- cubic CoSiV (F-43m), +2.4% (001) biaxial strain: DFT (r2SCAN) cell volume per atom 13.4 Å^3/atom; vs measured: unstrained CoSiV (Pnma): volume = 12.23 Å³/atom (293 K, diffraction)
- tetragonal AgH2N (P-421m): HSE06+D3(BJ) CBM effective mass 0.29 m_e